First-principles data

- Hf8Al3Ge in P422, Zn_Al center (site 2 of 3), 1 in 6: DFT (PBEsol) lattice parameter along the a axis 6.664 angstrom, unit cell dimension c 5.236 angstrom, average bond length at the dopant site (10 nearest neighbors) 2.782 angstrom, relative change in volume per atom -0.469 %
- NbTi3Si2Ge2 in Pmmm, Sb_Si center, 12.5% Sb: DFT (PBEsol) lattice parameter along the a axis 3.611 angstrom, b-axis lattice constant 4.567 angstrom, unit cell dimension c 7.533 angstrom, average bond length at the dopant site (12 nearest neighbors) 2.936 angstrom, relative change in volume per atom 2.253 %
- InGa2AlAs4 in P-4m2: DFT (r2SCAN) lattice parameter along the a axis 4.083 angstrom, unit cell dimension c 11.59 angstrom
- 2H-tungsten ditelluride, As_Te center, 1 in 16: rev-vdW-DF2 lattice parameter along the a axis 3.533 angstrom, unit cell dimension c 13.85 angstrom, average bond length at the dopant site (3 nearest neighbors) 2.545 angstrom, relative change in volume per atom -2.035 %
- SiGe in P3m1: DFT (PBEsol) lattice parameter along the a axis 3.931 angstrom, unit cell dimension c 19.23 angstrom
- lanarkite (Pb2SO5): DFT (r2SCAN) lattice parameter along the a axis 13.78 angstrom, b-axis lattice constant 5.700 angstrom, unit cell dimension c 7.071 angstrom, interaxial angle β in the conventional cell 115.4 degrees; vs experiment: a = 13.746, b = 5.696, c = 7.066 Å (on the paper's own axes)
- In5AlN6 in Cm: DFT (PBEsol) lattice parameter along the a axis 12.74 angstrom, b-axis lattice constant 3.455 angstrom, unit cell dimension c 8.213 angstrom
- Li4AlTaO6 in Amm2: DFT (PBEsol) lattice parameter along the a axis 3.965 angstrom, b-axis lattice constant 10.33 angstrom, unit cell dimension c 6.177 angstrom, ρ 4.356 g/cm^3, ⟨d_NN⟩ 1.871 angstrom, min. internuclear distance 1.740 angstrom
- Sb2Se2Te in R-3m: PBE+D3(BJ) lattice parameter along the a axis 4.102 angstrom, unit cell dimension c 28.56 angstrom, ρ 6.333 g/cm^3, ⟨d_NN⟩ 2.876 angstrom, mean interlayer d-spacing 9.519 angstrom; vs experiment: a = 4.12, c = 29.5 Å (hexagonal, single crystal, approximate, end of single-phase solid solution range)
- LuH2 (lutetium dihydride) in I4/mmm, Y_Lu center, under -2% of biaxial strain in the (001) plane, 1 in 8: DFT (PBEsol) lattice parameter along the a axis 3.439 angstrom, unit cell dimension c 5.096 angstrom, average bond length at the dopant site (8 nearest neighbors) 2.182 angstrom, relative change in volume per atom 0.950 %
- LaCu2Sn2 in P4/nmm: DFT (PBE) lattice parameter along the a axis 4.524 angstrom, unit cell dimension c 10.71 angstrom, ρ 7.624 g/cm^3, ⟨d_NN⟩ 2.772 angstrom, min. internuclear distance 2.561 angstrom; vs experiment: a = 4.485, c = 10.523 Å (CaBe2Ge2 type)
- TiNb2CN2 in P-3m1: DFT (PBE) lattice parameter along the a axis 3.101 angstrom, unit cell dimension c 7.624 angstrom
- WSeS in C2/m, Te substituting for Se (site 1 of 2), 1 in 8: r2SCAN+D3(BJ) lattice parameter along the a axis 26.45 angstrom, b-axis lattice constant 3.244 angstrom, unit cell dimension c 5.601 angstrom, average bond length at the dopant site (3 nearest neighbors) 2.706 angstrom, relative change in volume per atom 1.861 %
- HfSn2SiO8 in Cmmm: DFT (PBEsol) lattice parameter along the a axis 6.530 angstrom, b-axis lattice constant 6.587 angstrom, unit cell dimension c 6.178 angstrom
- rock-salt titanium nitride, S_N center, 1 in 16: DFT (PBEsol) lattice parameter along the a axis 4.256 angstrom, average bond length at the dopant site (6 nearest neighbors) 2.312 angstrom, relative change in volume per atom 3.756 %
- NaCl-type sodium iodide, Li_Na center, 1 in 16: DFT (PBEsol) lattice parameter along the a axis 6.379 angstrom, average bond length at the dopant site (6 nearest neighbors) 3.079 angstrom, relative change in volume per atom -1.291 %
- Pb2STe in R-3m, Cl_S center, 1 in 7: DFT (PBEsol) lattice parameter along the a axis 4.394 angstrom, unit cell dimension c 21.31 angstrom, average bond length at the dopant site (6 nearest neighbors) 3.155 angstrom, relative change in volume per atom 0.885 %
- In2Ga4N3As3 in Cm, S_As center (4-fold site), 11.1% S: DFT (r2SCAN) lattice parameter along the a axis 12.84 angstrom, b-axis lattice constant 3.690 angstrom, unit cell dimension c 9.648 angstrom, average bond length at the dopant site (4 nearest neighbors) 2.524 angstrom, relative change in volume per atom -0.049 %
- BaSrHfZrO6 in P4/mmm, La_Zr center, 1 in 4: DFT (PBEsol) lattice parameter along the a axis 4.173 angstrom, unit cell dimension c 16.93 angstrom, average bond length at the dopant site (6 nearest neighbors) 2.256 angstrom, relative change in volume per atom 3.656 %
- CaIrSi3 in I4mm, In substituting for Si (5-fold site), 1 in 15: DFT (PBE) lattice parameter along the a axis 4.264 angstrom, unit cell dimension c 9.955 angstrom, average bond length at the dopant site (5 nearest neighbors) 2.785 angstrom, relative change in volume per atom 2.844 %
- K4BePAs in R3m: DFT (PBE) lattice parameter along the a axis 5.646 angstrom, unit cell dimension c 25.63 angstrom, ρ 1.910 g/cm^3, ⟨d_NN⟩ 2.782 angstrom, min. internuclear distance 1.993 angstrom
- YSc3Al3N7 in R3m: DFT (PBEsol) lattice parameter along the a axis 3.090 angstrom, unit cell dimension c 52.71 angstrom
- In3Ga2AsSb4 in R3m: DFT (PBEsol) lattice parameter along the a axis 4.440 angstrom, unit cell dimension c 54.53 angstrom
- nevskite (bismuth monoselenide), Pb_Bi center (site 1 of 3), 1 in 18: rev-vdW-DF2 lattice parameter along the a axis 4.221 angstrom, unit cell dimension c 23.22 angstrom, average bond length at the dopant site (3 nearest neighbors) 3.129 angstrom, relative change in volume per atom -0.104 %
- Cs2AgYCl6 in Fm-3m, Sr_Y center, 1 in 4: DFT (PBEsol) lattice parameter along the a axis 10.61 angstrom, average bond length at the dopant site (6 nearest neighbors) 2.804 angstrom, relative change in volume per atom 1.089 %
- TaNbC2, thin film exposing the (10-10) face, about 8 Å thick: DFT (PBEsol) lattice parameter along the a axis 3.110 angstrom, b-axis lattice constant 5.523 angstrom, ⟨d_NN⟩ 2.184 angstrom, z_max − z_min of the atomic positions 6.623 angstrom
- LiBeAs in P4/nmm, Sn substituting for As, 1 in 8: DFT (PBE) lattice parameter along the a axis 3.753 angstrom, unit cell dimension c 6.372 angstrom, average bond length at the dopant site (4 nearest neighbors) 2.517 angstrom, relative change in volume per atom 2.434 %
- Ti3VSi2Ge2 in Pmmm, Al_Ge center, under -1.6% of biaxial strain in the (001) plane (on the ordered crystal's own axes), 12.5% Al: DFT (PBE) lattice parameter along the a axis 3.532 angstrom, b-axis lattice constant 4.399 angstrom, unit cell dimension c 7.658 angstrom, average bond length at the dopant site (12 nearest neighbors) 2.749 angstrom, relative change in volume per atom 0.301 %
- W3Ag in Cmmm: DFT (PBEsol) lattice parameter along the a axis 3.183 angstrom, b-axis lattice constant 4.384 angstrom, unit cell dimension c 9.107 angstrom, ρ 17.23 g/cm^3, ⟨d_NN⟩ 2.709 angstrom, min. internuclear distance 2.709 angstrom
- β-gallium selenide: PBE+D3(BJ) lattice parameter along the a axis 3.777 angstrom, unit cell dimension c 15.96 angstrom; vs experiment: a = 3.76, c = 15.94 Å (X-ray diffraction)
- PtIn2 in Fm-3m, Au_Pt center, 1 in 8: DFT (r2SCAN) lattice parameter along the a axis 6.429 angstrom, average bond length at the dopant site (8 nearest neighbors) 2.838 angstrom, relative change in volume per atom 0.866 %
- HfC (hafnium carbide) in P6_3mc, P_C center (site 2 of 2), 1 in 16: DFT (PBE) lattice parameter along the a axis 3.713 angstrom, unit cell dimension c 10.85 angstrom, average bond length at the dopant site (4 nearest neighbors) 2.468 angstrom, relative change in volume per atom 2.574 %